DFT results

Crystal & Symmetry & Functional & Enthalpy of formation [eV atom⁻¹] & experiment \\
\hline
V2MgBa2Si4O14 & P1 & r²SCAN+U & -3.00 & - \\
C11H15Cl6NO3 & P21 & r²SCAN+rVV10 & -0.37 & - \\
Np3Rb4S10 & I4/mmm & r²SCAN+rVV10 & -1.46 & - \\
CH7N7O4 & P-1 & r²SCAN+rVV10 & -0.21 & - \\
MgNdTlCl6 & P-31c & r²SCAN+rVV10 & -2.18 & - \\
Ni3LiNa2O6 & P-1 & r²SCAN+U & -1.39 & - \\
GaPbRbTe3 & Cmcm & r²SCAN+rVV10 & -0.70 & - \\
C10H10O12Zn2 & P21/c & r²SCAN+rVV10 & -0.90 & - \\
LuAcSe2 & R-3m & r²SCAN+rVV10 & -1.99 & - \\
Nb2Co21B6 & Fm-3m & r2SCAN & -0.19 & - \\
Sn4GaCu3Ba2 & P-4m2 & r2SCAN & -0.39 & - \\
Sn3Au4Ba2Ge & P-4m2 & r2SCAN & -0.60 & - \\
CdBaP4O12 & P21/c & r2SCAN & -2.46 & - \\
RhNi2La & R-3m & r2SCAN & -0.36 & - \\
Zn4RuHf & F-43m & r2SCAN & -0.38 & - \\
IrRhBaO6 & P312 & r2SCAN & -1.39 & - \\
Ga5Sn & Cmmm & r2SCAN & 0.17 & - \\
GaNi12Hf3 & P4/mmm & r2SCAN & -0.43 & - \\
Mn5MoNb4 & P4/mmm & r2SCAN & 0.08 & - \\
Cs2HgSe2 & Pbam & r²SCAN+rVV10 & -1.05 & - \\
VHfCrO6 & P42nm & r²SCAN+U & -2.78 & - \\
C12H11NO2 & P-1 & r²SCAN+rVV10 & -0.13 & - \\
MoPuB4 & Pbam & r2SCAN & -0.57 & - \\
Ga3Ta5 & I4/mcm & r2SCAN & -0.33 & formation enthalpy = -226.4 kJ/mol (powder, direct synthesis calorimetry at 1373 K) \\